DFT results

SnSi<sub>4</sub>C<sub>5</sub> (P3m1), ε_[0001] = -1%, uniaxial
functional: DFT-PBEsol
volume per atom: 11.3 Å^3/atom

MnCo (Pm-3m)
functional: MEAM (force field)
volume per atom: 11.4 Å^3/atom

HfTa3O8 (Pmmm)
functional: DFT-PBEsol
volume per atom: 11.9 Å^3/atom

AuMg<sub>3</sub> (P6<sub>3</sub>/mmc)
functional: PBE+D3(BJ)
volume per atom: 18.3 Å^3/atom
experimental value: volume 19.72 Å³/atom (diffraction)